First-principles data

Q: What does PBE give for AlGa3Sb4 in P-43m, no. 215?
A: The calculated gap between filled and empty levels is 0.056 eV.

Q: What does PBEsol give for sulfur incorporated on the tellurium sublattice (STe) (site 2 of 6) in a sheet of Bi2InSbTe6 (1 of 12 replaced)?
A: The calculated widest gap near the Fermi level is 0.375 eV and the calculated gap between filled and empty levels is 0.375 eV.

Q: What does LDA give for neutral antisite phosphorus on the cobalt sublattice (PCo) in CaCo2P2 in I4/mmm, no. 139 (cell size N_atoms = 25)?
A: The density of states within about 0.4 eV of the Fermi level is 0.646 states/eV per atom, the spin polarisation near the Fermi level is -2.65 % and the largest spin moment on one atom is 0.547 μB.

Q: What does PBEsol give for a (001)-oriented RuNi2Cu2 surface in C2/m, no. 12 (8.1 Å thin film)?
A: The density of states within about 0.2 eV of the Fermi level is 1.111 states/eV per atom, the spin polarisation near the Fermi level is -7.78 % and the largest spin moment on one atom is 0.763 μB.

Task: estimate the PBEsol result for Cd3HgZnSe5 in Cm, no. 8 (remark: doubtful: the gap is so narrow that the bands may be inverted).
Answer: hole mass (harmonic mean over directions) 0.074 m_e

Task: estimate the PBE result for PdTe2 in C2/m.
Answer: volume 25.3 Å³/atom
As measured, PdTe2 (P-3m1) has a volume of 23.90 Å³/atom (113 K, diffraction).

Task: estimate the LDA result for a two-dimensional structure of α-tin(II) sulfide (3-layer).
Answer: ionization potential 4.92 eV
As measured, SnS (Pnma) has an ionisation energy of 4.71 eV (single crystal, 300 K, XPS).

Q: What does PBEsol give for Cu3AgBr4 in P-43m, no. 215?
A: The bulk modulus is 49 GPa.

Q: What does PBEsol give for TaAsP in C2/m, no. 12 (remark: doubtful: it includes the strain energy of another functional's geometry)?
A: The formation energy is -0.63 eV/atom.

Q: What does MACE-MPA-0 (machine-learned potential) give for the (11-20) surface of theta-TaN in P-6m2 (7.3 Å film)?
A: The surface energy is 2.68 J/m2.

Task: estimate the PBEsol result for a (100)-oriented Ga2AlSb3 surface in Imm2, no. 44 (8.7 Å thin film).
Answer: electron affinity 4.08 eV

Task: estimate the PBEsol result for a (110)-oriented zinc-blende cadmium(II) oxide surface (10.7 Å thin film).
Answer: electron affinity 5.38 eV

Q: What does r²SCAN give for a (100)-oriented TaNbP2 surface in Imm2, no. 44 (9.9 Å thin film)?
A: The surface energy is 2.86 J/m2.

Q: What does PBEsol give for a (0001)-oriented corundum-type gallia surface (4.5 Å thin film)?
A: The surface energy is 1.19 J/m2.

Task: estimate the PBEsol result for YSc4Al3N8 in Pm, no. 6.
Answer: formation energy -1.65 eV/atom

Q: What does rigid-ion Morse (force field) give for a (100)-oriented magnesium metasilicate surface in C2/m, no. 12 (18.5 Å thin film)?
A: The surface energy is 0.89 J/m2.

Q: What does PBE give for the (010) surface of Pb2TiSnO6 in Amm2 (16.0 Å film)?
A: The ionization potential is 5.29 eV.

Q: What does LDA give for a two-dimensional structure of Sn2Ge2H?
A: The lattice constant a is 4.259 Å and the height between the outermost atoms is 14.61 Å.

Task: estimate the PBE result for a (100)-oriented Cd3SSe2 surface in Imm2, no. 44 (6.5 Å thin film).
Answer: electron affinity 4.19 eV

Task: estimate the SevenNet-l3i5 (machine-learned potential) result for MgFeB4 in P6/mmm (remark: without LO-TO splitting).
Answer: highest zone-center phonon 780 cm-1

Task: estimate the rev-vdW-DF2 result for GeSi2N4 in P21/m, no. 11.
Answer: calculated band gap 3.66 eV

Q: What does EAM (force field) give for W2Mo5 in C2/m, no. 12?
A: The bulk modulus is 293 GPa.

Task: estimate the r²SCAN+rVV10 result for a two-dimensional structure of W2SSe3 in Pmn21, no. 31 (2-layer) (remark: doubtful).
Answer: ionization potential 5.51 eV

Task: estimate the PBEsol result for a neutral O vacancy (next to 2 Hf and 1 V) in HfVO4 in Cmmm (24-atom cell) (remark: doubtful).
Answer: density of states within about 0.4 eV of the Fermi level 0.491 states/eV per atom and spin polarisation near the Fermi level 98.79 %

Q: What does PET-OMAD-S (machine-learned potential) give for a neutral Se vacancy in Pb2SSe in R-3m (28-atom cell, from the pure elements)?
A: The formation energy is 2.24 eV.

Task: estimate the PW91 result for a (001)-oriented rock-salt indium(III) arsenide surface in Fm-3m, no. 225 (14.1 Å thin film).
Answer: work function 4.57 eV
In experiments on InAs (F-43m), the work function is 5.07 eV.

Q: What does PBEsol give for Cu substituting for Ni in CoNiB2 in C2/m (1 in 6)?
A: The density of states within about 0.4 eV of the Fermi level is 0.427 states/eV per atom.

Q: What does PBE give for CdNiS2 in P3m1, no. 156?
A: The lattice constant a is 3.878 Å and the lattice constant c is 6.416 Å.

Task: estimate the PBE result for omega-phase titanium.
Answer: density of states within about 0.2 eV of the Fermi level 0.980 states/eV per atom

Q: What does MACE-MPA-0 (machine-learned potential) give for a (11-20)-oriented HgZnS2 surface in R3m, no. 160 (7.9 Å thin film)?
A: The surface energy is 0.21 J/m2.

Q: What does PBE give for O substituting for N in CsLaNF in R3m (1 in 7)?
A: The lattice constant a is 3.855 Å, the lattice constant c is 21.49 Å, the mean distance from the doped site to its 3 nearest neighbours is 2.458 Å and the change in volume per atom is -0.118 %.

Task: estimate the PBEsol result for a (11-20)-oriented Ga3As2Sb surface in P3m1, no. 156 (4.1 Å thin film).
Answer: mean distance to the nearest neighbour 2.440 Å, distance between the film's outermost nuclei 2.958 Å and shortest distance between two atoms 2.401 Å